DFT results

Within rigid-ion Morse (force field), NiO in R-3m (biaxial ε∥ = +2.4%, (11-20) plane) is found to have a strain energy per atom of 12.15 meV atom⁻¹ and a mean in-plane stress σ∥ (positive = tensile) of 8.520 GPa.
Within rVV10, B3GaN2Sb2 in Pmm2 is found to have a DOS near EF (about ±0.2 eV) of 0.113 states/eV per atom.
ordered Hf0.5Ti0.5O2 in Pmc21 was studied in r2SCAN meta-GGA, where its maximum first-shell Hf–neighbour separation r_max equals 2.128 Å.
Mo4Al2CN in P-3m1 was studied in SevenNet-l3i5 (machine-learned potential) (remark: without LO-TO splitting), where its ω_max(Γ) equals 568 cm^-1.
Within PBEsol0, ordered Zr0.5Ti0.5Se2 in Pmmn is found to have a theoretical band gap of 1.45 eV.
Within PW91, AlBiO3 in R3m (uniaxial [11-20] strain of -0.75%) is found to have an orientationally averaged effective hole mass (harmonic average) of 1.408 m0, a strain energy per atom of 0.299 meV atom⁻¹ and a stress along the uniaxial loading direction (positive for tension) of -1.042 GPa.
alpha-O2Te in P41212 (uniaxial [110] strain of -3.6%) was studied in r2SCAN meta-GGA, where its V/N equals 14.5 Å^3/atom. Experimentally, unstrained O2Te (P41212) has a volume of 14.70 Å³/atom (diffraction).
ordered Sn0.5Si0.5S2 in P-3m1 was studied in DFT-LDA, where its theoretical band gap equals 0.00 eV.
BrIn in Pm-3m was studied in DFT (PBE), where its V/N equals 31.9 Å^3/atom. In experiments on BrIn (Cmcm), the volume is 32.67 Å³/atom (diffraction).
Al2B3GaN6 in Amm2 (at a pressure of 3 GPa) was studied in HSE06@PBE, where its theoretical band gap equals 3.32 eV.
As2CdPb in P-4m2 (at a pressure of 2 GPa) was studied in SCAN (remark: doubtful), where its DOS near EF (about ±0.2 eV) equals 0.120 states/eV per atom.
Within DFT (PBEsol), zinc blende TeZn (remark: without LO-TO splitting) is found to have an ω_max(Γ) of 186 cm^-1. In the lab, it shows a highest zone-centre phonon of 177 cm⁻¹ (zinc blende, single crystal, 300 K, off-resonance Raman).
Within DFT (PBEsol), hcp Mg in P63/mmc (biaxial ε∥ = +1.5%, (10-10) plane) is found to have a DOS near EF (about ±0.2 eV) of 0.415 states/eV per atom, a strain energy per atom of 1.889 meV atom⁻¹ and a mean in-plane stress σ∥ (positive = tensile) of 0.876 GPa.
Within PBE+D3(BJ), BrHg2P in R3m (biaxial ε∥ = -1.5%, (0001) plane) is found to have a lattice constant a of 4.264 Å, a unit cell dimension c of 22.19 Å, a ρ_calc of 7.299 g/cm³, an average nearest-neighbour interatomic distance of 2.565 Å, a min. P–1NN distance of 2.440 Å and a maximum first-shell P–neighbour separation r_max of 2.472 Å.
Within MACE-MPA-0 (machine-learned potential), Al2HgTe4 in I-4 (at a pressure of 2 GPa) is found to have a V/N of 32.1 Å^3/atom.
Within DFT (PBE), ordered Al0.5Ga1.5O3 in R3 (biaxial ε∥ = -1.5%, (0001) plane) (remark: without LO-TO splitting) is found to have an ω_max(Γ) of 684 cm^-1.